Simulation summary

| compound | symmetry | case | functional | remark | result | lab value |
|---|---|---|---|---|---|---|
| α-quartz beryllium fluoride | P3<sub>1</sub>21, #152 | under biaxial strain of +0.75% in the (0001) plane | WC | - | calculated VBM–CBM gap 8.44 eV | - |
| tetragonal K1 Lu1 Mg1 N2 | P-4m2, #115 | at 3 GPa | HSE06@PBE | - | calculated direct band gap 3.231 eV | - |
| tetragonal Al2 Ta1 Ti1 | P4/mmm, #123 | - | DFT-PBEsol | - | average volume per atom 16.0 Å³/atom | - |
| orthorhombic Mo1 Si6 W2 | C222, #21 | under biaxial strain of +0.8% in the (100) plane | DFT (r2SCAN) | - | E<sub>strain</sub> 2.729 meV atom⁻¹; mean in-plane stress σ<sub>∥</sub> (positive = tensile) 4.147 GPa | - |
| monoclinic B3 Ba1 Li1 S6 | Cc, #9 | under biaxial strain of +3% in the (001) plane | HSE06@PBE | - | calculated VBM–CBM gap 3.92 eV | - |
| tetragonal Ga3 S4 Sb1 | I4/mmm, #139 | under biaxial strain of -4.5% in the (001) plane | DFT (r2SCAN) | - | average volume per atom 18.7 Å³/atom | - |
| trigonal S3 Se1 Zn4 | P3m1, #156 | at 1.5 GPa | Stillinger-Weber (force field) | - | average volume per atom 20.3 Å³/atom | - |
| orthorhombic Al4 As3 Sb1 | Pmm2, #25 | in the Ga<sub>4</sub>As<sub>3</sub>Sb lattice | hybrid DFT (HSE06) | - | calculated direct band gap 1.563 eV | - |
| orthorhombic BST50 | Amm2, #38 | - | PET-OMat-S+D3(BJ) (machine-learned potential) | - | average volume per atom 12.5 Å³/atom | - |
| wurtzite indium antimonide | P6<sub>3</sub>mc, #186 | - | DFT-PBE | - | softest optical mode frequency at q = 0 (negative if unstable) 30.01 cm-1 | - |
| cubic Bi1 Hf1 Li1 O6 Ti1 | F-43m, #216 | - | DFT (r2SCAN) | - | average volume per atom 12.4 Å³/atom | - |
| rhombohedral Bi1 Fe1 S3 | R3m, #160 | at 2 GPa | DFT-PBEsol | - | volume change -3.844 % | - |
| rhombohedral K1 Se2 Ti1 | R3m, #160 | - | rSCAN | - | calculated VBM–CBM gap 0.00 eV | - |
| orthorhombic Co2 Mo1 Ta1 | Cmmm, #65 | - | DFT-PBEsol | - | lattice parameter along the a axis 5.348 Å; b lattice parameter 7.248 Å; c 2.693 Å; mass density 12.56 g/cm^3; avg. NN distance r<sub>NN</sub> 2.624 Å; d<sub>min</sub>(Ta–first shell) 2.624 Å | - |
| rutile molybdenum dioxide | - | - | DFT-PBEsol | - | total magnetic moment per atom 0.64 Bohr magnetons per atom | - |
| tetragonal barium iron niobate | P4/mmm, #123 | +2.4% [001] uniaxial strain | DFT (r2SCAN) | not the ground state | lattice parameter along the a axis 4.012 Å; c 8.466 Å; mass density 6.329 g/cm^3; avg. NN distance r<sub>NN</sub> 2.154 Å; d<sub>min</sub>(Nb–first shell) 1.976 Å; longest Nb–X distance (X = first-shell neighbor) 2.006 Å | - |
| monoclinic Hf1 Lu4 O4 Se4 | C2/m, #12 | - | MACE-MPA-0 (machine-learned potential) | - | G<sub>Hill</sub> 40.67 GPa; E<sub>VRH</sub> 104.0 GPa | - |
| tetragonal potassium tetrafluorogallate | I4/mcm, #140 | - | SevenNet-0 (machine-learned potential) | - | average volume per atom 15.7 Å³/atom | KGaF4 (Pnma): volume = 14.56 Å³/atom (diffraction) |
| cubic perovskite magnesium titanate | - | - | mBJ | doubtful | hole eff. mass (directional harmonic avg.) 1.536 m_e | - |
| antifluorite Mg2Ge | Fm-3m | - | DFT (r2SCAN) | - | calculated VBM–CBM gap 0.42 eV | band gap = 0.54 eV (polycrystal) |
| trigonal Al2 N3 Sc1 | P3m1, #156 | under biaxial strain of -1% in the (0001) plane | DFT-PBEsol | - | calculated direct band gap 3.006 eV | - |
| MgCdSn2O6 | R3 | at 8 GPa | DFT-PBE | - | hole eff. mass (directional harmonic avg.) 2.229 m_e | - |
| trigonal C6 Nb1 Ta4 Ti1 | P3m1, #156 | +2.4% [0001] uniaxial strain | DFT-PBEsol | - | lattice parameter along the a axis 3.110 Å; c 15.66 Å; mass density 11.85 g/cm^3; avg. NN distance r<sub>NN</sub> 2.215 Å; d<sub>min</sub>(Ta–first shell) 2.213 Å; longest Ta–X distance (X = first-shell neighbor) 2.230 Å | - |
| orthorhombic Al1 Ga1 In2 P4 | Pmm2, #25 | - | DFT-PBE | - | calculated VBM–CBM gap 1.15 eV | Al0.25Ga0.25In0.5P (alloy, F-43m): band gap = 2.25 eV (disordered alloy, at direct-indirect crossover composition) |